Simulation summary

With DFT-PBEsol, we obtain for famatinite-type Ga$_{0.75}$Al$_{0.25}$As a V/N of 22.8 Å3/atom.
With PET-MAD-S 1.6 (machine-learned potential), we obtain for α-beryllium sulphate a V/N of 11.6 Å3/atom. Experimentally, it has a volume of 11.59 Å³/atom (diffraction).
Calculations on Al2SbP in P-4m2 with PET-MAD-S 1.6+D3(BJ) (machine-learned potential) yield a V/N of 24.3 Å3/atom.
With PET-OMAD-S (machine-learned potential), we obtain for AlBN2 in P-4m2 (+1% biaxial strain in the (110) plane) a V/N of 8.1 Å3/atom.
Calculations on tetragonal In$_2$AlN$_3$ in I$\bar{4}$m2 with PET-OMAD-S (machine-learned potential) yield a V/N of 13.7 Å3/atom.
Calculations on InB3P4 in P-4m2 with DFT-PBEsol yield a V/N of 14.3 Å3/atom.
Calculations on NiAs-type SnCu in P63/mmc (at 6 GPa) with DFT-PBEsol yield a V/N of 17.3 Å3/atom. When SnCu (P63/mmc) at ambient pressure is measured, the volume is 19.33 Å³/atom (diffraction).
Calculations on zinc-blende BeSe in F-43m (at 10 GPa) with MACE-MPA-0+D3(BJ) (machine-learned potential) yield a V/N of 15.6 Å3/atom.
Calculations on trigonal beryllium dihydride (BeH$_2$) in P3$_1$21 with DFT-PBEsol yield a V/N of 7.2 Å3/atom. Experiment gives BeH2 (Ibam) a volume of 8.09 Å³/atom (diffraction).
With MACE-MPA-0 (machine-learned potential), we obtain for TiP-type ZrAs in P63/mmc a V/N of 20.5 Å3/atom. Experiment gives it a volume of 20.16 Å³/atom (diffraction).
With DFT (LDA), we obtain for hcp titanium (at 5 GPa) a V/N of 15.6 Å3/atom. In the lab, Ti (P63/mmc) at ambient pressure shows a volume of 17.66 Å³/atom (diffraction).
With DFT-PBEsol, we obtain for tetragonal In$_2$AlP$_2$As in I$\bar{4}$m2 a V/N of 24.4 Å3/atom.
Calculations on B1 rubidium iodide (at 2 GPa) with DFT-PBE yield a V/N of 45.6 Å3/atom. In the lab, RbI (Fm-3m) at ambient pressure shows a volume of 49.21 Å³/atom (diffraction).
Calculations on half-Heusler TiRhSb in F$\bar{4}$3m with DFT (LDA) yield a V/N of 18.2 Å3/atom.
Calculations on tetragonal TiWGe$_2$ in P4mm with DFT-r2SCAN yield a V/N of 15.5 Å3/atom.
With PET-OMat-S (machine-learned potential), we obtain for zincblende aluminium antimonide a V/N of 30.2 Å3/atom. In experiments on AlSb (F-43m), the volume is 28.86 Å³/atom (diffraction).